Computed values

EAM (force field) predicts that Zr4Co (No. 72) has a volume of 20 Å³/atom.
HSE06+D3 predicts that ZrTiSe2H2Br2 (R3m) (-1.5% biaxial strain in the (0001) plane) has a volume of 18 Å³/atom.
r²SCAN predicts that W2S3 (No. 11) ((001) plane strained biaxially by -0.5%) has a volume of 17 Å³/atom.
optPBE-vdW gives AgSc3As2Te2 (No. 115) a volume of 29 Å³/atom.
PET-OMat-S (machine-learned potential) gives ZnNbVO6 (No. 8) (-1% [100] uniaxial strain) a volume of 12 Å³/atom.
GFN1-xTB (tight binding) gives PbGe14Si (P3m1) a volume of 25 Å³/atom.
LDA gives MgLiCuSnSTe3 (No. 1) a volume of 27 Å³/atom.
PET-OMat-S+D3(BJ) (machine-learned potential) gives ZnN2O6 (Pa-3) (-1.6% uniaxial strain along [110]) a volume of 12 Å³/atom.
PET-OMat-S (machine-learned potential) predicts that SrGeSe2 (No. 26) has a volume of 27 Å³/atom.
GGA-PBEsol gives AuZrP2 (P4/nmm) a volume of 17 Å³/atom.
MACE-MPA-0 (machine-learned potential) predicts that URuGa5 (No. 123) has a volume of 19 Å³/atom.
LDA gives Na2NiCl5 (I4mm) (remark: doubtful: it relaxed to a cell whose proportions differ from the given one's by over 8%) a volume of 21 Å³/atom.
rVV10 predicts that C6H6N2O4S (No. 9) has a volume of 10 Å³/atom. Experimentally, C6H6N2O4S (Cc) has a volume of 10.65 Å³/atom (291 K, diffraction).
GGA-PBEsol predicts that BaTiP2 (No. 166) has a volume of 22 Å³/atom.
PET-OMat-S (machine-learned potential) gives Co5Al6 (No. 71) (+1.6% [100] uniaxial strain) a volume of 13 Å³/atom.
MACE-MPA-0 (machine-learned potential) gives Mn5In (No. 65) (+1% [010] uniaxial strain) a volume of 13 Å³/atom.
SCAN gives Pb5Bi2O2 (No. 123) a volume of 27 Å³/atom.
GFN1-xTB (tight binding) predicts that molybdenum sesquisulfide (Mo2S3) (No. 11) ((001) plane strained biaxially by +1.5%) (remark: doubtful: it relaxed to a cell whose proportions differ from the given one's by over 8%) has a volume of 19 Å³/atom. In the lab, unstrained Mo2S3 (P21/m) shows a volume of 16.48 Å³/atom (diffraction).
PET-OMAD-S (machine-learned potential) gives Ge2SiN4 (No. 122) a volume of 11 Å³/atom.
WC gives inverse perovskite Ca3SnO ((110) plane strained biaxially by +0.75%) a volume of 22 Å³/atom. In experiments on unstrained Ca3SnO (Pm-3m), the volume is 22.59 Å³/atom (diffraction).
r²SCAN gives copper(I) dicyanamide (CuC2N3) (No. 62) (external pressure of 12 GPa) a volume of 10 Å³/atom.
TM predicts that CrRuFeAl (F-43m) has a volume of 12 Å³/atom.
MACE-MPA-0 (machine-learned potential) gives KAu2AsO4 (I222) a volume of 19 Å³/atom.
GGA-PBEsol gives Hf2ZrVN4 (No. 47) (external pressure of 6 GPa) (remark: doubtful: the run may have ended in a false, metastable or unconverged electronic or spin state) a volume of 11 Å³/atom.